DFT-PBE gives WTa3O8 (Cmmm) a unit-cell parameter a of 7.050 Å, a b of 7.084 Å, a unit-cell edge length c of 5.693 Å, a density of 9.983 g/cm^3, a mean nearest-neighbor separation of 2.017 Å and a shortest interatomic distance d_min of 1.995 Å.
DFT-PBEsol predicts that Ga substituting for Ru in Sr2RuSnO6 (I4/m) (1 in 4) has a unit-cell parameter a of 5.572 Å, a unit-cell edge length c of 8.088 Å, a ⟨d⟩ from the doped site to its 6 NNs of 1.993 Å and a ΔV_atom/V_atom of -0.506 %.
DFT-PBEsol predicts that a substitutional Fe impurity at the Co site in CoCuAl (F-43m, cubic) (on 1 of 8 sublattice sites) (remark: doubtful) has a unit-cell parameter a of 5.481 Å, a ⟨d⟩ from the doped site to its 4 NNs of 2.369 Å and a ΔV_atom/V_atom of 0.906 %.
DFT-r2SCAN gives a substitutional Ge impurity at the P site (site 5 of 6) in InGa3AlBP6 (P1, triclinic) (on 1 of 24 sublattice sites) a unit-cell parameter a of 5.438 Å, a b of 6.550 Å, a unit-cell edge length c of 7.555 Å, a ⟨d⟩ from the doped site to its 4 NNs of 2.423 Å and a ΔV_atom/V_atom of 0.456 %.
DFT-PBEsol gives wurtzite CdSe a unit-cell parameter a of 4.295 Å, a unit-cell edge length c of 7.013 Å, a density of 5.672 g/cm^3, a mean nearest-neighbor separation of 2.629 Å and a shortest interatomic distance d_min of 2.629 Å. As measured, CdSe (P63mc) has a = 4.3, c = 7.02 Å (hexagonal, single crystal) and a density of 5.653 g/cm³.
DFT-PBE predicts that Mo3Fe3N (Fd-3m, cubic) (remark: not the ground state) has a unit-cell parameter a of 11.01 Å. Experimentally, it has a = 11.078 Å (powder X-ray diffraction).
DFT-PBE predicts that beta-MoSi2 (P6222) has a unit-cell parameter a of 4.618 Å and a unit-cell edge length c of 6.613 Å. In the lab, it shows a = 4.605 Å (CrSi2 type (C40), high-temperature).
DFT-PBEsol predicts that RhPt (R-3m, rhombohedral) has a unit-cell parameter a of 2.725 Å, a unit-cell edge length c of 13.31 Å, a density of 17.34 g/cm^3, a mean nearest-neighbor separation of 2.720 Å and a shortest interatomic distance d_min of 2.720 Å.
DFT-r2SCAN gives Hf4CN3 (I4/mmm) a unit-cell parameter a of 4.537 Å and a unit-cell edge length c of 9.112 Å.
DFT-PBEsol gives a substitutional Te impurity at the Br site in Cs2PdBr4 (P4/mmm, tetragonal) (on 1 of 16 sublattice sites) a unit-cell parameter a of 7.635 Å, a unit-cell edge length c of 4.929 Å, a ⟨d_NN⟩ at the dopant site of 2.503 Å and a ΔV_atom/V_atom of 0.653 %.
DFT-PBE gives a substitutional Cl impurity at the S site (site 3 of 3) in Al2S3 (Cc, monoclinic) (on 1 of 18 sublattice sites) a unit-cell parameter a of 11.46 Å, a b of 6.661 Å, a unit-cell edge length c of 7.041 Å, a ⟨d⟩ from the doped site to its 2 NNs of 2.444 Å and a ΔV_atom/V_atom of 1.711 %.
DFT-PBEsol gives SnO2 (Pbca, orthorhombic) a unit-cell parameter a of 5.498 Å, a b of 9.656 Å and a unit-cell edge length c of 5.755 Å.